Simulation summary

Compound	Symmetry	Case	Method	Remark	Result	lab value
Ta3S4	C2/m	-	DFT (r2SCAN)	-	N(E) within ~0.2 eV of EF 0.399 states/eV per atom	-
Sc3AlO6	Cm	at 4 GPa	RPBE	-	cell volume per atom 12.3 Å³/atom	-
delta′-NbN	P63/mmc	-	MACE-MPA-0 (machine-learned potential)	-	incompressibility 403 GPa	NbN (hexagonal epsilon-NbN, P63/mmc): bulk modulus = 360 GPa (powder, synchrotron XRD in diamond-anvil cell)
AuCu3-type ScPd3	-	on the lattice of LuPd3	PET-MAD-S 1.6 (machine-learned potential)	-	isotropic aggregate VP 4.219 km/s; transverse elastic wave velocity in the polycrystal 2.256 km/s; Debye characteristic temperature from elastic data 293.9 K	-
beta-MoSi2	-	-	DFT (r2SCAN)	-	lowest zone-center optical phonon frequency (negative if imaginary) 199.4 1/cm	-
W2SSe3	P3m1	-2.4% biaxial strain in the (0001) plane	rev-vdW-DF2	-	CBM effective mass 0.43 m₀	-
Y2O3	P21/m	+1.5% biaxial strain in the (010) plane	MACE-MPA-0 (machine-learned potential)	-	total energy per atom referenced to zero strain 6.171 meV atom⁻¹; average in-plane stress (tensile positive) 4.572 GPa	-
In4BP4As	Imm2	-	SCAN	doubtful: the gap is so narrow that the bands may be inverted	directionally averaged hole effective mass (harmonic mean) 0.132 m₀	-
Mg2HgS3	P3m1	-	DFT-PBEsol	-	calculated smallest direct gap 0.706 eV	-
Ga2S2Te	I41md	at 4 GPa	GW (G0W0 from PBE)	-	calculated smallest direct gap 2.952 eV	-
ReCr2O6	P42/mnm	-	DFT (r2SCAN)	-	net magnetization 0.78 μ_B/atom	-
ordered Sc0.6In0.4N	C2/m	-	DFT-PBE	-	calculated smallest direct gap 1.521 eV	-
C15 ZrFe2	-	-	DFT-PBE	-	net magnetization 0.95 μ_B/atom	saturation moment per atom = 1.07 μB (C15, 4.2 K)
Sc3BPb	Pm-3m	+3% shear strain between [110] and [001]	rSCAN	-	N(E) within ~0.2 eV of EF 0.224 states/eV per atom; total energy per atom referenced to zero strain 3.658 meV atom⁻¹; shearing stress (τ) 1.905 GPa	-
ordered Sc0.5Al0.5N	P4/mmm	-1% biaxial strain in the (001) plane	PET-MAD-S 1.6 (machine-learned potential)	-	cell volume per atom 9.8 Å³/atom	-
SrMnBi2	I-4m2	+2.25% uniaxial strain along [110]	PW91	-	net magnetization 0.00 μ_B/atom	-
HfZr3Ti2N6	Amm2	-1.5% biaxial strain in the (001) plane	DFT (r2SCAN)	-	longest N–neighbour distance in the first coordination sphere 2.394 angstrom; lattice strain Δd/d0 of the (001) planes 0.785 %	-
As2S3	-	sheet, on the lattice of As2Se3	HSE06@PBE	-	ionisation energy 5.95 eV	-
ordered Mg0.25Cd0.25Zn0.5S	P3m1	-	MACE-MPA-0 (machine-learned potential)	-	stiffness matrix element C44 15.94 GPa; VRH Poisson's ratio 0.342; isotropic aggregate VP 4.853 km/s; transverse elastic wave velocity in the polycrystal 2.376 km/s; Debye characteristic temperature from elastic data 281.8 K	-
ordered CoGe0.5Si0.5	Pmn21	-	DFT (r2SCAN)	-	N(E) within ~0.2 eV of EF 0.275 states/eV per atom; spin polarization near the Fermi level -3.96 %; maximum atom-resolved spin moment 0.619 μB	-
ordered Sn0.5Ge0.5	I-4m2	-	PBEsol+SOC	-	N(E) within ~0.2 eV of EF 0.108 states/eV per atom	-
zinc-blende SiGe	F-43m	+2% uniaxial strain along [111], other dimensions held	optB86b-vdW	doubtful: the k-points may have missed a band edge, or a crossing of bands	CBM effective mass 0.29 m₀	-
HfV2TaN4	P3m1	-	DFT-PBE	-	formation energy from the elements -1.08 eV atom⁻¹	-
CaHgGeSe3	P-6	-	DFT-PBE	-	cell volume per atom 32.6 Å³/atom	-